Simulation summary

In experiments on unstrained K3ZnH5 (I4/mcm), the volume is 17.83 Å³/atom (diffraction). PBEsol gives K3ZnH5 (I4/mcm) (-0.75% biaxial strain in the (100) plane) a cell volume per atom of 16 Å³/atom.
MACE-MPA-0 (machine-learned potential) predicts that P₂TaNbO₈ (#119) has a ΔH_f of -2.2 eV/atom.
In experiments on ZnTe (F-43m), the shear modulus is 23.5 GPa and the Young's modulus is 61.1 GPa. SevenNet-0 (machine-learned potential) predicts that wurtzite ZnTe has a Hill shear modulus of 15.42 GPa, an E_VRH of 41.29 GPa, a C11 of 64.10 GPa, a C12 of 35.10 GPa, a C13 of 28.11 GPa and a C33 of 72.20 GPa.
Experiment gives GaP (F-43m) a band gap of 2.26 eV (zinc blende, indirect). GW (G0W0 from PBEsol) gives zinc-blende GaP (#216) a computed VBM–CBM gap of 2.0 eV.
MACE-MPA-0 (machine-learned potential) gives barium strontium ruthenium oxide (BaSrRu₂O₆) (#44) (remark: without LO-TO splitting) an ω_max(Γ) of 568 cm⁻¹.
PBE gives Pt2ZnSn (F-43m) (at 12 GPa) a computed VBM–CBM gap of 0.0 eV.
LDA predicts that aluminum chloride (AlCl₃) (#12) (under biaxial strain of +2.4% in the (001) plane) has a computed minimum vertical band gap of 4.864 eV.
LDA predicts that ZrHfSi2 (Pmmm) has a density of states within about 0.2 eV of the Fermi energy of 0.447 states/eV per atom and an avg. Fermi velocity v_F of 4.366 10⁵ m/s.
HSE06 predicts that yttrium gallium nitride (YGaN₂) (#156) has a computed VBM–CBM gap of 1.9 eV.
PBE predicts that GeSiO₄ (#5) has a m_e* of 0.59 mₑ.
SevenNet-l3i5 (machine-learned potential) gives TiRuO3 (R-3) (remark: doubtful: it relaxed to a cell whose proportions differ from the given one's by over 8%) a structural energy difference relative to the R3c form of 5.34 meV/atom.
PBE gives GaAlNSb (#156) a ΔH_f of -0.2 eV/atom.
MACE-MPA-0 (machine-learned potential) predicts that In2AlBi3 (P3m1) has a cell volume per atom of 37 Å³/atom.
r2SCAN+D3(BJ) predicts that AsSI (#62) (under biaxial strain of -1% in the (001) plane) has a cell volume per atom of 27 Å³/atom.
PBE gives SrZnPF (#129) (remark: doubtful) a mean high-frequency relative permittivity of 7.237 and a long-wavelength refractive index n_∞ averaged over polarisation directions of 2.690.
PBE+D3(BJ) gives tungsten molybdenum sulfide (WMo₃S₈) (#8) (uniaxially strained by +1.5% along [001], zero transverse strain) an ε(0) of 13.
PBE predicts that W3MoB8 (P3m1) (-0.8% uniaxial strain along [0001]) has a density of states within about 0.4 eV of the Fermi energy of 0.277 states/eV per atom, an elastic strain energy of 1.212 meV/atom and a uniaxial normal stress (compression negative) of -5.090 GPa.
HSE06 predicts that SnSi4C5 (P3m1) (-1.2% biaxial strain in the (0001) plane) has a computed VBM–CBM gap of 1.3 eV.
MACE-MPA-0 (machine-learned potential) gives TiTa2C2Si (P-3m1) a B_0 of 185 GPa.
PBEsol gives In₃GaSbBi₃ (#25) (uniaxial strain ε = +1% along [100]) a longest Bi bond length in the first coordination shell of 3.137 Å and an average Poisson strain of -0.398 %.
Experiment gives unstrained Cr2F5 (C2/c) a volume of 12.85 Å³/atom (diffraction). revPBE gives chromium fluoride (Cr₂F₅) (#15) (uniaxial strain ε = -0.75% along [010]) a cell volume per atom of 13 Å³/atom.
LDA predicts that gallium aluminum arsenide (GaAl₂As₃) (#156) has a computed VBM–CBM gap of 1.1 eV.
PBEsol gives Ag2InGaS4 (I-4) a D_calc of 4.903 g/cm³, a mean distance to the closest neighbouring atom of 2.368 Å, a cell parameter a of 5.722 Å, a unit-cell edge length c of 10.93 Å and a S-site bond length averaged over the 4 nearest neighbours of 2.445 Å.
PBEsol gives Ga₃P₂Sb (#156) (under biaxial strain of -2% in the (0001) plane) a density of states within about 0.2 eV of the Fermi energy of 0.075 states/eV per atom, an elastic strain energy of 9.588 meV/atom and an average in-plane stress (tensile positive) of -3.278 GPa.
LDA gives trigonal LiNbO₃ (under biaxial strain of -1.5% in the (101̄0) plane) an elastic strain energy of 3.963 meV/atom and an average in-plane stress (tensile positive) of -4.220 GPa.
GFN1-xTB (tight binding) predicts that WNbS₃Se (#156) has a lowest optical-branch frequency at the BZ center (negative for an imaginary mode) of 15.53 cm⁻¹.
Experiment gives PbTe (Fm-3m) a smallest direct gap of 0.32 eV (rocksalt, 300 K, direct). PBEsol predicts that rock-salt PbTe (Fm-3m) has a computed minimum vertical band gap of 0.646 eV.
rev-vdW-DF2 predicts that Sn4S3Se (Imm2) (-3% uniaxial strain along [100]) has a longest S bond length in the first coordination shell of 2.925 Å and an average Poisson strain of 0.905 %.
PBEsol gives Na6SnWO8 (P2) (-1.2% biaxial strain in the (001) plane) a longest O bond length in the first coordination shell of 2.367 Å and an ε_⊥ (normal to the (001) plane) of 0.426 %.
Tersoff (force field) predicts that SiGe (#51) (+1% biaxial (001) strain at constant perpendicular cell length) has an elastic strain energy of 2.605 meV/atom and an average in-plane stress (tensile positive) of 1.921 GPa.
PET-OMat-S+D3(BJ) (machine-learned potential) predicts that lanthanum tantalum niobium oxide (La₂TaNbO₈) (#5) (under biaxial strain of -1.5% in the (100) plane) has an elastic strain energy of 3.651 meV/atom and an average in-plane stress (tensile positive) of -2.978 GPa.
In the lab, unstrained AgHgAsS3 (Cc) shows a band gap of 1.9 eV (powder). PBE gives AgHgAsS3 (Cc) (+1% biaxial strain in the (001) plane) a computed minimum vertical band gap of 1.280 eV.